First-principles data

monoclinic zirconium molybdenum sulfide (Zr$_2$MoS$_6$) (C2/m, no. 12) by optB88-vdW -> net spin moment 0.19 Bohr magnetons per atom
tetragonal TiGeO$_4$ (I$\bar{4}$m2, no. 119), (001) plane strained biaxially by -2% by DFT-r2SCAN -> mean atomic volume 10.9 Å^3/atom
tetragonal yttrium ruthenium boride (YRu$_2$B$_2$) (I4/mmm, no. 139) by DFT-r2SCAN -> lowest optical phonon frequency at Γ (imaginary shown as negative) 101.7 1/cm
Ag2VPO6 (C2/m), at 2 GPa by DFT-r2SCAN -> lowest optical phonon frequency at Γ (imaginary shown as negative) 11.14 1/cm, one-third of the trace of the high-frequency dielectric tensor 4.694, direction-averaged n(0) 2.167
rhombohedral HfNF (R$\bar{3}$m, no. 166) by DFT-r2SCAN -> enthalpy of formation -2.80 eV/atom
Be2STe (I-42d), +2.4% biaxial strain in the (001) plane by DFT-PBEsol -> computed smallest valence-to-conduction band gap at the same k-point 1.808 eV
RuAl7 (P2/m) by SG4 -> density of states within about 0.2 eV of the Fermi energy 0.389 states/eV per atom
cubic Ni-In compound NiIn$_2$ (Fm$\bar{3}$m, no. 225) by SevenNet-l3i5 (machine-learned potential) -> lowest optical phonon frequency at Γ (imaginary shown as negative) 114.9 1/cm
monoclinic W-Nb compound WNb (P2$_1$/m, no. 11) by optB86b-vdW -> mean atomic volume 16.7 Å^3/atom
monoclinic GaB$_3$N$_4$ (Cm, no. 8) by DFT-r2SCAN -> effective mass of electrons 0.49 m₀
cubic tin sulfide (SnS$_2$) (Fd$\bar{3}$m, no. 227), under uniaxial strain of -1.2% in the [001] direction by RS-DDH -> computed smallest valence-to-conduction band gap at the same k-point 2.346 eV [lab value: unstrained SnS2 (P-3m1): smallest direct gap 2.88 eV (optical measurement)]
tetragonal Mg-Rh-Cu compound Mg$_4$RhCu (I422, no. 97), [110]–[001] shear strain: +4.5% by PET-OMat-S (machine-learned potential) -> total energy per atom referenced to zero strain 3.409 meV/atom, shear stress component 1.324 GPa
orthorhombic Hf-Ir-Cu compound HfIrCu (Cmcm, no. 63), (010) plane strained biaxially by -0.75% by DFT-r2SCAN -> density of states within about 0.2 eV of the Fermi energy 0.532 states/eV per atom, total energy per atom referenced to zero strain 1.568 meV/atom, mean in-plane normal stress in the tension-positive convention -2.164 GPa
NaCO3 (R-3c) by DFT-r2SCAN (remark: doubtful: two programs disagree under PBEsol) -> cell length c 17.24 Å
orthorhombic Ti-Ni compound TiNi$_3$ (Fmmm, no. 69) by DFT-r2SCAN -> density of states within about 0.4 eV of the Fermi energy 0.894 states/eV per atom
Au2Ga2Se3Te (R3m) by LDA+SOC -> mean atomic volume 25.2 Å^3/atom